Within rSCAN, stannous bromide (#62) (uniaxial strain ε = -3% along [001]) (remark: doubtful) is found to have a harmonic average of the effective mass of holes over crystal directions of 0.807 mₑ. tin(IV) sulfide (#227) was studied in B1WC, where its calculated min. direct gap equals 2.308 eV. Experiment gives SnS2 (P-3m1) a smallest direct gap of 2.88 eV (optical measurement). Within DFT-PBEsol, ordered Hf0.25Ti0.75O2 (#8) is found to have a calculated band gap of 2.3 eV. Within DFT-PBEsol, MgHg2ZnTe4 (I-4) (on the lattice of CdHg2ZnTe4) is found to have an average distance from each atom to its closest neighbor of 2.706 Å and a mean Mg-site bond distance (CN = 4) of 2.788 Å. TiCo4Al3 (#123) (biaxially strained by +1.2% in the (110) plane) was studied in DFT (r2SCAN), where its perpendicular strain ε_⊥ along the (110) normal equals -0.828 %. Within r2SCAN+D3(BJ)-ATM, K3Rb2AuO2Te (#115) is found to have a CBM effective mass of 0.93 mₑ. Within MACE-MPA-0 (machine-learned potential), Mg5HgS4Se2 (#156) (biaxially strained by -3% in the (11-20) plane) is found to have a cell volume per atom of 24 A^3/atom. Within MGGAC, praseodymium oxysulphide (#164) (biaxially strained by +1.5% in the (11-20) plane) is found to have a net magnetization of 0.8 μB per atom.